compound	space group	functional	cell volume per atom [Å³/atom]	expt.
filled skutterudite Fe4LaSb12	-	HSE06+D3	21.7	-
tetragonal Na3S4Sb	-	revPBE	25.8	volume 23.39 Å³/atom (diffraction)
zinc blende BP	#216	vdW-DF2	12.2	volume 11.77 Å³/atom (diffraction)
half-Heusler HfPtSn	-	BLYP	22.7	volume 20.94 Å³/atom (diffraction)